DFT results

Calculations on Cd2Be3S3Se2 in Imm2 with HSEsol yield a calculated band gap of 2.77 eV.
With rMS-RPBEl, we obtain for A15 trivanadium silicide (uniaxial strain ∥ [111]: +1.6%) a calculated band gap of 0.00 eV. Measurements on unstrained V3Si (Pm-3n) find a band gap of 0 eV (a metal, no gap).
With B3LYP+SOC, we obtain for ZrMnCoGe in F-43m (biaxial ε_∥ = -3%, (001) plane) a calculated band gap of 1.25 eV.
With HSE06, we obtain for γ-TiCu (ε_biax = +2.4% in the (100) plane, all other strains zero) a calculated band gap of 0.00 eV.
Calculations on carbon dioxide in R-3m (under 3 GPa pressure) with QSGW yield a calculated band gap of 11.93 eV.
With HSE06, we obtain for La3Zn2Sn in P4/mmm a calculated band gap of 0.00 eV.
With optB86b-vdW, we obtain for CaMnRhAs2 in F222 a calculated band gap of 0.00 eV.
Calculations on cesium hexafluorozirconate in P-3m1 (in the unit cell of Cs2TiF6) with PBEsol yield a calculated band gap of 7.10 eV.
Calculations on Pd7Ni in Fm-3m with PBEsol yield a calculated band gap of 0.00 eV.
With LDA, we obtain for CaTlO6I in P312 a calculated band gap of 1.60 eV.
With HSE06, we obtain for Sr2MnO2Cl2 in I4/mmm a calculated band gap of 1.41 eV.
Calculations on MgYScNi2 in I-4m2 with mBEEF yield a calculated band gap of 0.00 eV.
With DD-RSH-CAM+SOC, we obtain for PbHg2MgTe4 in I-4 (on the lattice of CdHg2MgTe4) a calculated band gap of 1.28 eV.
Calculations on molybdenum (biaxial ε_∥ = +0.8%, (111) plane) with r2SCAN yield a calculated band gap of 0.00 eV. In experiments on unstrained Mo (Im-3m), the band gap is 0 eV (a metal, no gap).
With HSE06, we obtain for GeHfN2O in Cm a calculated band gap of 3.61 eV.
With LDA, we obtain for NiRh2Ga3 in P4/mmm (in the unit cell of IrRh2Ga3) a calculated band gap of 0.00 eV.
With HSE06, we obtain for CdZn3W4O16 in P2 (biaxial ε_∥ = +2%, (100) plane) a calculated band gap of 4.36 eV.
With evGW0@r2SCAN, we obtain for MgIn2SnN4 in I-42m a calculated band gap of 1.12 eV.
Calculations on CsSrScI6 in P312 with HSE06 yield a calculated band gap of 3.83 eV.
With SG4, we obtain for SrMgPdSi2 in I-4m2 a calculated band gap of 0.00 eV.
With HISS, we obtain for InGa2BP4 in R3m (on the lattice of InGa2BAs4) a calculated band gap of 1.06 eV.
With HISS+SOC, we obtain for ScIr2In in P4/mmm a calculated band gap of 0.00 eV.
With HSE06, we obtain for YCuGa5 in P4/mmm a calculated band gap of 0.00 eV.
With r2SCAN0, we obtain for beryllium oxide in P4_2/mnm (ε_biax = +4.5% in the (110) plane, all other strains zero) a calculated band gap of 9.39 eV. Experimentally, unstrained BeO (adamantine) has a band gap of 10.5 eV (300 K).